{"formula": "Ga2Al2TeSe5", "sg": "Cm", "xc": "r²SCAN+D3(BJ)", "Se–neighbour distance averaged over the 3 closest atoms [Å]": 2.516, "Te–neighbour distance averaged over the 3 closest atoms [Å]": 2.624}
{"formula": "Sn₄Se₅", "sg": "I4/m, #87", "case": "in the Sn₄S₅ lattice", "xc": "DFT (PBEsol)", "mean density of states in a window of roughly ±0.2 eV centred on EF [states/eV per atom]": 0.430}
{"formula": "Bi2TeO6", "sg": "Ccce", "xc": "DFT (PBEsol)", "cell volume per atom [Å3/atom]": 14.3}
{"formula": "Cu₃Al", "sg": "P6₃/mmc, #194", "xc": "r2SCAN meta-GGA", "heat of formation [eV/atom]": -0.20, "observed": "Cu3Al (phase not stated): formation enthalpy -16.8 kcal/mol (298 K)"}
{"formula": "ZnGa2Te4", "sg": "P-42m", "xc": "DFT (PBEsol)", "remark": "without LO-TO splitting", "highest optical phonon frequency at Γ [1/cm]": 226}
{"formula": "RbMoSeO6", "sg": "P312", "case": "+3% uniaxial strain along [11-20], other dimensions held", "xc": "OFR2", "mean density of states in a window of roughly ±0.2 eV centred on EF [states/eV per atom]": 0.193, "elastic strain energy [meV/atom]": 5.852, "uniaxial stress σ (positive in tension) [GPa]": 4.565}
{"formula": "zincblende AlN", "xc": "AFQMC", "cell volume per atom [Å3/atom]": 10.6, "observed": "AlN (P63mc): volume 10.43 Å³/atom (diffraction)"}
{"formula": "Ca₂Co₃Au", "sg": "R3̄m, #166", "case": "under biaxial strain of +2% in the (101̄0) plane, other dimensions fixed", "xc": "DFT-LDA", "magnetic moment per atom [μB per atom]": 0.64}